First-principles data

DFT (r2SCAN) predicts that Hf at the Y position in YCuSe2 (space group P21/c) (1 of 8 replaced) has a length of lattice vector a of 6.547 Å, a unit cell dimension b of 7.249 Å, a cell length c of 7.070 Å, an average nearest-neighbor distance at the 11-coordinate dopant site of 3.030 Å and a relative change in volume per atom of -1.312 %. DFT (r2SCAN) gives Bi substituting for Mg in rock-salt MgSe (space group Fm-3m) (1 in 16) a length of lattice vector a of 5.535 Å, an average nearest-neighbor distance at the 6-coordinate dopant site of 2.889 Å and a relative change in volume per atom of 3.495 %. DFT (r2SCAN) predicts that Zr2Cu2P3 (space group P-1) has a length of lattice vector a of 3.673 Å, a unit cell dimension b of 6.999 Å and a cell length c of 9.228 Å. DFT (r2SCAN) gives TaAs (space group I41md) a length of lattice vector a of 3.438 Å and a cell length c of 11.74 Å. Experimentally, it has a = 3.437, c = 11.646 Å (tetragonal NbAs-type, 300 K, powder XRD). DFT (r2SCAN) predicts that Ti3MoGa2 (space group P4/mmm) has a length of lattice vector a of 3.221 Å, a cell length c of 9.097 Å, a density of 6.667 g cm⁻³, a ⟨d_NN⟩ of 2.723 Å and a shortest interatomic distance of 2.701 Å. DFT (r2SCAN) predicts that Cr at the Mn position (site 1 of 2) in Mn2Fe3 (space group P4/mmm) (12.5% Cr doping) (remark: doubtful: the cells may be in different spin or electronic states, so their differences needn't come from the stated change) has a length of lattice vector a of 2.572 Å, a cell length c of 19.20 Å, an average nearest-neighbor distance at the 12-coordinate dopant site of 2.664 Å and a relative change in volume per atom of 1.704 %. DFT (r2SCAN) predicts that Li at the In position in α′-Ag3In (1 of 8 replaced) has a length of lattice vector a of 4.171 Å, an average nearest-neighbor distance at the 12-coordinate dopant site of 2.914 Å and a relative change in volume per atom of -1.030 %. DFT (r2SCAN) gives Mn2CoAl (space group P4mm) a length of lattice vector a of 2.948 Å, a cell length c of 5.937 Å, a density of 6.300 g cm⁻³, a ⟨d_NN⟩ of 2.517 Å and a shortest interatomic distance of 2.471 Å. DFT (r2SCAN) gives Zr2Ni2Ag (space group P4/mbm) a length of lattice vector a of 7.096 Å and a cell length c of 3.271 Å. DFT (r2SCAN) gives Au substituting for Mn in H2MnP2O7 (space group C2/c) (1 in 4) a length of lattice vector a of 7.147 Å, a unit cell dimension b of 7.846 Å, a cell length c of 9.613 Å, an average nearest-neighbor distance at the 6-coordinate dopant site of 2.559 Å and a relative change in volume per atom of 2.461 %. hybrid DFT (HSE06) gives H at the O position (5-fold site) in Ca2ZrO4 (space group Pbam) (1 of 16 replaced) a length of lattice vector a of 5.716 Å, a unit cell dimension b of 9.822 Å, a cell length c of 3.303 Å, an average distance from the dopant site to its nearest neighbor of 2.129 Å and a relative change in volume per atom of 0.141 %. r2SCAN+D3(BJ) gives ordered W0.5Mo0.5S2 (space group P-6m2) a length of lattice vector a of 3.168 Å and a cell length c of 12.38 Å. DFT (PBEsol) gives Zn at the Pt position in La2PtPd5 (space group Pbam) (1 of 4 replaced) a length of lattice vector a of 5.853 Å, a unit cell dimension b of 11.71 Å, a cell length c of 4.189 Å, an average nearest-neighbor distance at the 12-coordinate dopant site of 2.930 Å and a relative change in volume per atom of 0.102 %. DFT (r2SCAN) gives Pt at the Pd position in Hf2PdSb3 (space group P-4m2) (1 of 4 replaced) a length of lattice vector a of 3.940 Å, a cell length c of 8.551 Å, an average nearest-neighbor distance at the 8-coordinate dopant site of 2.871 Å and a relative change in volume per atom of -0.035 %. DFT (r2SCAN) gives Ge at the Al position in ordered Ga0.75Al0.25P0.75As0.25 (space group Pm) (1 of 4 replaced) a length of lattice vector a of 6.391 Å, a unit cell dimension b of 3.898 Å, a cell length c of 6.753 Å, an average nearest-neighbor distance at the 4-coordinate dopant site of 2.447 Å and a relative change in volume per atom of 0.515 %. DFT (r2SCAN) gives vanadium at the Y position in rock salt YN (space group Fm-3m) (1 of 16 replaced) a length of lattice vector a of 4.862 Å, an average nearest-neighbor distance at the 6-coordinate dopant site of 2.330 Å and a relative change in volume per atom of -2.063 %. DFT (r2SCAN) gives Zr at the Ti position in Ti2VAu (space group P42/mmc) (1 of 16 replaced) a length of lattice vector a of 5.024 Å, a cell length c of 5.003 Å, an average nearest-neighbor distance at the 14-coordinate dopant site of 2.953 Å and a relative change in volume per atom of 1.246 %. DFT (r2SCAN) predicts that Si at the Te position (4-fold site) in Ga2Te5 (space group I4/m) (1 of 20 replaced) has a length of lattice vector a of 8.093 Å, a cell length c of 6.903 Å, an average nearest-neighbor distance at the 4-coordinate dopant site of 2.910 Å and a relative change in volume per atom of -1.477 %. DFT (r2SCAN) gives Hf6TiC5N2 (space group Cm) a length of lattice vector a of 5.607 Å, a unit cell dimension b of 3.237 Å and a cell length c of 18.55 Å. DFT (r2SCAN) gives NbRu2Zn (space group Immm) a length of lattice vector a of 4.345 Å, a unit cell dimension b of 4.348 Å, a cell length c of 6.142 Å, a density of 10.32 g cm⁻³, a ⟨d_NN⟩ of 2.660 Å and a mean separation ⟨d⟩ between niobium and its 8 closest neighbors of 2.661 Å. DFT (r2SCAN) predicts that Co substituting for Cu in Nb2Ni9Cu (space group P4/mmm) (1 in 4) has a length of lattice vector a of 3.610 Å, a cell length c of 10.68 Å, an average nearest-neighbor distance at the 12-coordinate dopant site of 2.504 Å and a relative change in volume per atom of 0.056 %. DFT (r2SCAN) gives Sr2IrAuIn4 (space group Amm2) a length of lattice vector a of 7.937 Å, a unit cell dimension b of 4.508 Å and a cell length c of 11.18 Å. hybrid DFT (HSE06) predicts that Lu at the W position in huanzalaite (MgWO4) (1 of 8 replaced) has a length of lattice vector a of 4.717 Å, a unit cell dimension b of 5.735 Å, a cell length c of 4.986 Å, an average nearest-neighbor distance at the 6-coordinate dopant site of 2.188 Å and a relative change in volume per atom of 2.873 %. DFT (r2SCAN) predicts that Mg substituting for Bi in Na2YBiTe4 (space group P2/m) (1 in 4) has a length of lattice vector a of 7.733 Å, a unit cell dimension b of 4.363 Å, a cell length c of 7.958 Å, an average nearest-neighbor distance at the 6-coordinate dopant site of 3.027 Å and a relative change in volume per atom of -1.575 %. DFT (r2SCAN) gives Ni at the Cu position in BaCu2Si (space group R-3m) (1 of 16 replaced) a length of lattice vector a of 4.161 Å, a cell length c of 16.91 Å, an average nearest-neighbor distance at the 6-coordinate dopant site of 2.424 Å and a relative change in volume per atom of -0.451 %. DFT (r2SCAN) gives Pb at the Sn position in ordered Sn0.2Ge0.4Si0.4 (space group P-1) (1 of 6 replaced) a length of lattice vector a of 4.073 Å, a unit cell dimension b of 5.759 Å, a cell length c of 10.75 Å, an average nearest-neighbor distance at the 4-coordinate dopant site of 2.680 Å and a relative change in volume per atom of 0.498 %. hybrid DFT (HSE06) predicts that Fe substituting for Ru in NaBa3RuO6 (space group R-3c) (1 in 4) (remark: not the ground state) has a length of lattice vector a of 10.08 Å, a cell length c of 11.85 Å, an average nearest-neighbor distance at the 6-coordinate dopant site of 1.898 Å and a relative change in volume per atom of -0.865 %. DFT (PBEsol) gives Bi substituting for S (site 2 of 7) in Ag4HgGe2S7 (space group Cc) (1 in 14) a length of lattice vector a of 17.76 Å, a unit cell dimension b of 6.825 Å, a cell length c of 10.44 Å, an average nearest-neighbor distance at the 4-coordinate dopant site of 2.771 Å and a relative change in volume per atom of 2.930 %. DFT (r2SCAN) predicts that TiTaIr2 (space group P4/mmm) has a length of lattice vector a of 2.915 Å and a cell length c of 7.214 Å. DFT (r2SCAN) gives C at the Ge position (site 1 of 2) in GeSe2 (space group Fdd2) (1 of 12 replaced) a length of lattice vector a of 12.42 Å, a unit cell dimension b of 23.49 Å, a cell length c of 7.402 Å, an average nearest-neighbor distance at the 4-coordinate dopant site of 1.995 Å and a relative change in volume per atom of -1.674 %. DFT (r2SCAN) predicts that Ti2V2Mn (space group I4/mmm) has a length of lattice vector a of 3.047 Å, a cell length c of 15.11 Å, a density of 5.979 g cm⁻³, a ⟨d_NN⟩ of 2.522 Å and a shortest interatomic distance of 2.438 Å. DFT (r2SCAN) gives W at the Nb position in NbAu2 (space group P6/mmm) (1 of 9 replaced) a length of lattice vector a of 4.656 Å, a cell length c of 2.741 Å, an average nearest-neighbor distance at the 14-coordinate dopant site of 2.967 Å and a relative change in volume per atom of -0.344 %.